Formula & Symmetry & System & Theory & Atomic volume [A^3/atom] & experiment \\
\hline
HfPdCuSi2 & I-4m2 & - & r2SCAN meta-GGA & 14.8 & - \\
wakefieldite (YVO$_{4}$) & - & (001) in-plane biaxial strain of -3% & CHGNet 0.3.0 (machine-learned potential) & 13.4 & unstrained YVO4 (I41/amd): volume = 13.28 Å³/atom (diffraction) \\
SrAg2GaSn & Imm2 & - & HSE06 hybrid DFT & 23.9 & - \\
cooperite (PtS) & - & (110) in-plane biaxial strain of -1.6% & DFT (PBEsol) & 18.3 & unstrained PtS (P42/mmc): volume = 18.36 Å³/atom (diffraction) \\